MACE-MPA-0 (machine-learned potential) run on Y4Hf3SnO14 [R-3m] finished: elastic tensor component C44 = 103.0 GPa, highest phonon frequency at q = 0 for the cell used in the calculation = 768.6 cm^-1, Poisson's ratio (Voigt–Reuss–Hill average) = 0.270, aggregate compressional wave velocity VP = 6.648 km s⁻¹, aggregate shear-wave velocity VS = 3.732 km s⁻¹, θD^el = 523.1 K
MACE-MPA-0 (machine-learned potential) run on hexagonal VSnH [#187] (remark: doubtful: it relaxed to a cell whose proportions differ from the given one's by over 8%) finished: elastic tensor component C44 = 54.43 GPa, Poisson's ratio (Voigt–Reuss–Hill average) = 0.286, aggregate compressional wave velocity VP = 4.957 km s⁻¹, aggregate shear-wave velocity VS = 2.711 km s⁻¹, θD^el = 383.2 K
PET-OMat-S (machine-learned potential) run on rhombohedral Ga5PAs2Sb2 [#160] finished: elastic tensor component C44 = 29.96 GPa, Poisson's ratio (Voigt–Reuss–Hill average) = 0.244, Vickers hardness predicted by an empirical model = 5.026 GPa, aggregate compressional wave velocity VP = 4.431 km s⁻¹, aggregate shear-wave velocity VS = 2.580 km s⁻¹, θD^el = 288.9 K
PET-OMat-S (machine-learned potential) run on hexagonal InGa3C3 [#187] finished: elastic tensor component C44 = 26.11 GPa
PBEsol run on rhombohedral Ti2CoCuSb2 [#160] finished: elastic tensor component C44 = 58.84 GPa
MACE-MPA-0 (machine-learned potential) run on RhCo2 [P-6m2] finished: elastic tensor component C44 = 85.47 GPa, Poisson's ratio (Voigt–Reuss–Hill average) = 0.290
PET-OMat-S (machine-learned potential) run on hexagonal Ta3Mn3Sn2 [#187] finished: elastic tensor component C44 = 29.95 GPa, highest phonon frequency at q = 0 for the cell used in the calculation = 203.9 cm^-1, Poisson's ratio (Voigt–Reuss–Hill average) = 0.347, aggregate compressional wave velocity VP = 3.864 km s⁻¹, aggregate shear-wave velocity VS = 1.871 km s⁻¹, θD^el = 241.8 K
MACE-MPA-0 (machine-learned potential) run on trigonal HfTi2C3 [#164] finished: elastic tensor component C44 = 204.6 GPa, Poisson's ratio (Voigt–Reuss–Hill average) = 0.200, aggregate compressional wave velocity VP = 8.062 km s⁻¹, aggregate shear-wave velocity VS = 4.938 km s⁻¹, θD^el = 729.0 K
PET-OMat-S (machine-learned potential) run on MoW3Ge4Si4 [I4mm] finished: elastic tensor component C44 = 142.9 GPa, highest phonon frequency at q = 0 for the cell used in the calculation = 353.8 cm^-1, excess enthalpy over a mechanical mixture of I4mm WGeSi and I4mm MoGeSi = -0.615 meV atom⁻¹
SevenNet-0 (machine-learned potential) run on tetragonal FeCoNi [#107] (remark: doubtful: it relaxed to a cell whose proportions differ from the given one's by over 8%) finished: elastic tensor component C44 = 65.47 GPa, Poisson's ratio (Voigt–Reuss–Hill average) = 0.200, aggregate compressional wave velocity VP = 3.608 km s⁻¹, aggregate shear-wave velocity VS = 2.209 km s⁻¹, θD^el = 327.5 K [experimental value: FeCoNi (alloy, Fm-3m): Poisson's ratio = 0.34 (isotropic average from single-crystal sound velocities)]
MACE-MPA-0 (machine-learned potential) run on trigonal V2NbB2C [#164] finished: elastic tensor component C44 = 204.2 GPa, highest phonon frequency at q = 0 for the cell used in the calculation = 643.4 cm^-1, excess enthalpy over a mechanical mixture of P-3m1 V2NbC3 and P-3m1 V2NbB3 = 2.837 meV atom⁻¹
PET-MAD-S 1.6 (machine-learned potential) run on rhombohedral Y2PtPdBi2 [#160] finished: elastic tensor component C44 = 35.22 GPa, Poisson's ratio (Voigt–Reuss–Hill average) = 0.320, aggregate compressional wave velocity VP = 3.759 km s⁻¹, aggregate shear-wave velocity VS = 1.933 km s⁻¹, θD^el = 220.7 K
MACE-MPA-0 (machine-learned potential) run on rhombohedral InAlO3 [#155] finished: elastic tensor component C44 = 79.93 GPa, Poisson's ratio (Voigt–Reuss–Hill average) = 0.299
PBE run on tetragonal YScN2 [#123] finished: elastic tensor component C44 = 138.6 GPa
PBEsol run on trigonal MgZnSSe [#156] finished: elastic tensor component C44 = 16.76 GPa, Poisson's ratio (Voigt–Reuss–Hill average) = 0.345, aggregate compressional wave velocity VP = 4.885 km s⁻¹, aggregate shear-wave velocity VS = 2.374 km s⁻¹, θD^el = 281.1 K
PBE run on hexagonal Ti2PBr [#187] finished: elastic tensor component C44 = 80.15 GPa, Poisson's ratio (Voigt–Reuss–Hill average) = 0.227, aggregate compressional wave velocity VP = 5.842 km s⁻¹, aggregate shear-wave velocity VS = 3.471 km s⁻¹, θD^el = 444.6 K
MACE-MPA-0 (machine-learned potential) run on Mn2CoNi [P4/mmm] finished: elastic tensor component C44 = 127.5 GPa, Poisson's ratio (Voigt–Reuss–Hill average) = 0.281, aggregate compressional wave velocity VP = 5.941 km s⁻¹, aggregate shear-wave velocity VS = 3.280 km s⁻¹, θD^el = 471.8 K
PET-OMAD-S (machine-learned potential) run on MoSiC2 [P63mc] finished: elastic tensor component C44 = 64.06 GPa, Poisson's ratio (Voigt–Reuss–Hill average) = 0.336
PET-OMat-S (machine-learned potential) run on SnSi4C5 [P3m1] finished: elastic tensor component C44 = 135.9 GPa
SevenNet-0 (machine-learned potential) run on hexagonal ZrTiInN [#187] finished: elastic tensor component C44 = 44.35 GPa
PET-MAD-S 1.6 (machine-learned potential) run on TiNbCN [P4/mmm] finished: elastic tensor component C44 = 126.3 GPa
MACE-MPA-0 (machine-learned potential) run on MgZnSi2O6 [R3] finished: elastic tensor component C44 = 55.94 GPa, Poisson's ratio (Voigt–Reuss–Hill average) = 0.285
PET-OMat-S+D3(BJ) (machine-learned potential) run on trigonal InGa3TeSe3 [#156] finished: elastic tensor component C44 = 8.24 GPa, Poisson's ratio (Voigt–Reuss–Hill average) = 0.275
MACE-MPA-0+D3(BJ) (machine-learned potential) run on rhombohedral In2AlGaZn2O8 [#160] finished: elastic tensor component C44 = 55.96 GPa, highest phonon frequency at q = 0 for the cell used in the calculation = 672.7 cm^-1